First-principles data

Crystal & Symmetry & Case & Functional & Remark & Result & lab value \\
\hline
Cs3As5O9 & P31m, trigonal & - & MACE-MPA-0 (machine-learned potential) & - & volume 24.7 Å³ per atom & volume 21.95 Å³/atom (diffraction) \\
SrGeS2 & Pmc21, orthorhombic & - & DFT-PBE & - & hole mass (harmonic mean over directions) 0.463 m_e & - \\
ordered Mg0.5Zn0.5O & Cm, monoclinic & at a pressure of 6 GPa & DFT-PBEsol & - & electron effective mass 0.27 electron masses & - \\
HfMoN2 & P-6m2 & -3% biaxial strain in the (0001) plane & DFT-PBE & - & lattice constant a 3.530 Å; lattice constant c 4.510 Å; density 10.32 g/cm³; mean distance to the nearest neighbour 2.038 Å; shortest distance from N to its first shell of neighbours 2.038 Å; longest distance from N to its first shell of neighbours 2.255 Å & - \\
ordered In0.5Ga0.5N & R3m, rhombohedral & - & DFT-PBEsol & without LO-TO splitting & highest zone-center phonon 648 cm⁻¹ & - \\
HfMg4SiO8 & C2/m, monoclinic & uniaxially strained by -2% along [010] & SCAN & - & volume 10.4 Å³ per atom & - \\
NbSeTe & P-6m2, hexagonal & ordered P-6m2 structure with 35% unlike-atom pairs & PBE+D3(BJ) & - & density 7.124 g/cm³; mean distance to the nearest neighbour 2.677 Å; lattice constant a 3.503 Å; lattice constant c 26.28 Å & - \\
HfO2 & P42/nmc, tetragonal & - & DFT-PBE & - & elastic constant C11 351.1 GPa; elastic constant C12 231.1 GPa; elastic constant C13 58.17 GPa; elastic constant C33 280.8 GPa; elastic constant C44 -8.60 GPa & - \\
W3NbS2Se6 & P3m1, trigonal & - & r2SCAN+D3(BJ) & - & density of states within about 0.4 eV of the Fermi level 0.218 states/eV per atom & - \\
AgCs3O & P63/mmc, hexagonal & (10-10) biaxial strain, ε = -2% & DFT-PBEsol & - & volume 37.3 Å³ per atom & - \\
LiFeAs & P4/nmm & +1.5% uniaxial strain along [001] & DFT-PBEsol & - & density of states within about 0.2 eV of the Fermi level 0.619 states/eV per atom; spin polarisation near the Fermi level -39.52 %; largest spin moment on one atom 0.353 μB; energy relative to the unstrained cell 0.815 meV/atom; uniaxial stress, positive in tension 1.313 GPa & - \\
Ba4KSb3O & I4/mcm, tetragonal & uniaxially strained by +2% along [001] & MACE-MPA-0 (machine-learned potential) & - & volume 36.8 Å³ per atom & - \\
Ga2AlPAs2 & P3m1 & - & r2SCAN+D3(BJ)-ATM & - & bulk modulus 80 GPa & - \\
Ru3LaAs2 & P6/mmm, hexagonal & - & DFT-PBEsol & - & lattice constant a 5.655 Å; lattice constant c 3.705 Å; density 9.580 g/cm³; mean distance to the nearest neighbour 2.602 Å; shortest distance from La to its first shell of neighbours 3.265 Å; longest distance from La to its first shell of neighbours 3.705 Å & - \\
GeBiSbS4 & I-4m2 & - & DFT-PBEsol & - & density 5.474 g/cm³; mean distance to the nearest neighbour 2.702 Å; lattice constant a 5.478 Å; lattice constant c 10.75 Å; mean distance from the S site to its first shell of neighbours 2.732 Å & - \\
Mn2PCl & P3m1, trigonal & antiferromagnetic order between adjacent (11-20) planes & DFT-PBEsol & - & volume 14.5 Å³ per atom & - \\